Calculated properties

SrInP [P3m1] | PBEsol (remark: doubtful) | mean electronic dielectric constant ε<sub>∞</sub>: 12.76 | long-wavelength refractive index n<sub>∞</sub> averaged over polarisation directions: 3.572
Ga<sub>2</sub>S<sub>2</sub>Te<sub>2</sub>Zn [P1] | PBEsol | mean electronic dielectric constant ε<sub>∞</sub>: 8.725 | long-wavelength refractive index n<sub>∞</sub> averaged over polarisation directions: 2.954
Mg<sub>3</sub>SeTe<sub>3</sub>Zn [Pmm2] | PBEsol | mean electronic dielectric constant ε<sub>∞</sub>: 6.182 | long-wavelength refractive index n<sub>∞</sub> averaged over polarisation directions: 2.486
S<sub>2</sub>TeZn<sub>3</sub> [I-4m2] | PBEsol (remark: doubtful) | mean electronic dielectric constant ε<sub>∞</sub>: 7.281 | lattice thermal conductivity (κ<sub>xx</sub> + κ<sub>yy</sub> + κ<sub>zz</sub>)/3 at 300 K: 12.12 W m-1 K-1 | basal-plane (⊥ c) lattice thermal conductivity at T = 300 K: 14.11 W m-1 K-1 | isotropic average of the lattice thermal conductivity tensor at 300 K in the absence of isotopic disorder: 12.84 W m-1 K-1 | long-wavelength refractive index n<sub>∞</sub> averaged over polarisation directions: 2.698
InKO<sub>2</sub> [P6<sub>3</sub>/mmc] | AK13 | mean electronic dielectric constant ε<sub>∞</sub>: 3.306 | long-wavelength refractive index n<sub>∞</sub> averaged over polarisation directions: 1.818 | linear birefringence (e-ray index minus o-ray index): -0.155
t-hafnium oxide | AK13 | mean electronic dielectric constant ε<sub>∞</sub>: 4.575 | long-wavelength refractive index n<sub>∞</sub> averaged over polarisation directions: 2.139 | linear birefringence (e-ray index minus o-ray index): -0.103 [observed: HfO2 (phase not stated): electronic permittivity 4 (from refractive index squared), refractive index 1.95 (infrared)]
F<sub>6</sub>MgTl<sub>2</sub>Zn [Fm-3m] | PBEsol | mean electronic dielectric constant ε<sub>∞</sub>: 3.379 | long-wavelength refractive index n<sub>∞</sub> averaged over polarisation directions: 1.838 | linear birefringence (e-ray index minus o-ray index): 0.000
Be<sub>2</sub>BrCl<sub>5</sub>Rb<sub>2</sub> [Cm] | PBEsol | mean electronic dielectric constant ε<sub>∞</sub>: 2.617 | long-wavelength refractive index n<sub>∞</sub> averaged over polarisation directions: 1.618
Cs2LiIrBr6 [P-3m1] | LDA | mean electronic dielectric constant ε<sub>∞</sub>: 3.670 | long-wavelength refractive index n<sub>∞</sub> averaged over polarisation directions: 1.916 | linear birefringence (e-ray index minus o-ray index): 0.004
Ba<sub>3</sub>LaO<sub>9</sub>Y<sub>3</sub> [R3] | r2SCAN+D3(BJ) | mean electronic dielectric constant ε<sub>∞</sub>: 3.912 | long-wavelength refractive index n<sub>∞</sub> averaged over polarisation directions: 1.978 | linear birefringence (e-ray index minus o-ray index): 0.016
IrLiTe<sub>2</sub> [P-3m1] | r2SCAN (remark: doubtful) | mean electronic dielectric constant ε<sub>∞</sub>: 18.32 | long-wavelength refractive index n<sub>∞</sub> averaged over polarisation directions: 4.280
Rb4Au4SeS3 [Imm2] | r2SCAN | mean electronic dielectric constant ε<sub>∞</sub>: 4.213 | long-wavelength refractive index n<sub>∞</sub> averaged over polarisation directions: 2.053
orthorhombic barium disilicide, -2% uniaxial strain along [010] | PBEsol (remark: doubtful) | mean electronic dielectric constant ε<sub>∞</sub>: 14.19 | long-wavelength refractive index n<sub>∞</sub> averaged over polarisation directions: 3.767
AsMg<sub>2</sub>Sb<sub>3</sub> [C2] | PBEsol (remark: doubtful) | mean electronic dielectric constant ε<sub>∞</sub>: 18.14 | long-wavelength refractive index n<sub>∞</sub> averaged over polarisation directions: 4.259
Ba2SbBr [R-3m] | r2SCAN | mean electronic dielectric constant ε<sub>∞</sub>: 5.793 | long-wavelength refractive index n<sub>∞</sub> averaged over polarisation directions: 2.407
B<sub>2</sub>Cs<sub>6</sub>OS<sub>5</sub> [Pm] | r2SCAN | mean electronic dielectric constant ε<sub>∞</sub>: 2.306 | long-wavelength refractive index n<sub>∞</sub> averaged over polarisation directions: 1.518
BeNa<sub>2</sub>Se<sub>4</sub>Si [I-4] | r2SCAN+D4 | mean electronic dielectric constant ε<sub>∞</sub>: 4.798 | long-wavelength refractive index n<sub>∞</sub> averaged over polarisation directions: 2.190 | linear birefringence (e-ray index minus o-ray index): -0.012
BeCd2S3 [P-3m1] | LDA+U (remark: doubtful) | mean electronic dielectric constant ε<sub>∞</sub>: 10.07 | long-wavelength refractive index n<sub>∞</sub> averaged over polarisation directions: 3.174
Cd<sub>4</sub>S<sub>3</sub>Se [Pmm2] | PBEsol (remark: doubtful) | mean electronic dielectric constant ε<sub>∞</sub>: 6.840
BeMg3Te2S2 [Cm] | r2SCAN+D3(BJ)-ATM | mean electronic dielectric constant ε<sub>∞</sub>: 4.880 | long-wavelength refractive index n<sub>∞</sub> averaged over polarisation directions: 2.209
CdZn5STe4Se [Cm] | PBEsol (remark: doubtful) | mean electronic dielectric constant ε<sub>∞</sub>: 8.362 | long-wavelength refractive index n<sub>∞</sub> averaged over polarisation directions: 2.892
Al<sub>3</sub>GaO<sub>8</sub>Si [Cm] | PBEsol | mean electronic dielectric constant ε<sub>∞</sub>: 3.269 | long-wavelength refractive index n<sub>∞</sub> averaged over polarisation directions: 1.808
hexagonal zinc telluride [P6<sub>3</sub>mc], +1.2% biaxial strain in the (10-10) plane | PBEsol (remark: doubtful) | mean electronic dielectric constant ε<sub>∞</sub>: 8.820 | long-wavelength refractive index n<sub>∞</sub> averaged over polarisation directions: 2.970 [observed: unstrained ZnTe (F-43m): electronic permittivity 7.28; unstrained ZnTe (cubic, point group -43m, F-43m): refractive index 3.06 (single crystal, at 589 nm)]
lutetium pyrogermanate [C2/m] | r2SCAN+D3(BJ) | mean electronic dielectric constant ε<sub>∞</sub>: 3.332 | long-wavelength refractive index n<sub>∞</sub> averaged over polarisation directions: 1.825
KRb₂ScCl₆ [#148] | PBEsol | mean electronic dielectric constant ε<sub>∞</sub>: 2.705 | long-wavelength refractive index n<sub>∞</sub> averaged over polarisation directions: 1.645 | linear birefringence (e-ray index minus o-ray index): 0.013
CaSe<sub>2</sub>SnSr<sub>2</sub>Te<sub>2</sub> [P2/m], +2.4% shear strain between [001] and [010] | PBEsol | mean electronic dielectric constant ε<sub>∞</sub>: 7.936 | long-wavelength refractive index n<sub>∞</sub> averaged over polarisation directions: 2.817
Cu<sub>3</sub>Ga<sub>2</sub>O<sub>6</sub>Sc [C2/m] | PBEsol (remark: doubtful: it relaxed to a cell whose proportions differ from the given one's by over 8%) | mean electronic dielectric constant ε<sub>∞</sub>: 6.053 | lattice thermal conductivity (κ<sub>xx</sub> + κ<sub>yy</sub> + κ<sub>zz</sub>)/3 at 300 K: 14.15 W m-1 K-1 | isotropic average of the lattice thermal conductivity tensor at 300 K in the absence of isotopic disorder: 14.29 W m-1 K-1 | long-wavelength refractive index n<sub>∞</sub> averaged over polarisation directions: 2.460
S<sub>4</sub>SnZn<sub>2</sub> [I-4], on the lattice of Zn2SnSe4 | PBEsol (remark: doubtful) | mean electronic dielectric constant ε<sub>∞</sub>: 6.293 | long-wavelength refractive index n<sub>∞</sub> averaged over polarisation directions: 2.509
LiNaSe<sub>3</sub>Zr [C2/m] | HLE16 | mean electronic dielectric constant ε<sub>∞</sub>: 6.624 | long-wavelength refractive index n<sub>∞</sub> averaged over polarisation directions: 2.574
GeLi<sub>2</sub>PbS<sub>3</sub>Se [Cm] | LDA | mean electronic dielectric constant ε<sub>∞</sub>: 8.073 | long-wavelength refractive index n<sub>∞</sub> averaged over polarisation directions: 2.841
CaO<sub>2</sub>Sr [I4<sub>1</sub>/amd] | SG4 | mean electronic dielectric constant ε<sub>∞</sub>: 3.894 | long-wavelength refractive index n<sub>∞</sub> averaged over polarisation directions: 1.974 | linear birefringence (e-ray index minus o-ray index): 0.000
MgNa<sub>2</sub>Se<sub>4</sub>Zr [P2/m] | r2SCAN (remark: doubtful) | mean electronic dielectric constant ε<sub>∞</sub>: 6.556 | long-wavelength refractive index n<sub>∞</sub> averaged over polarisation directions: 2.560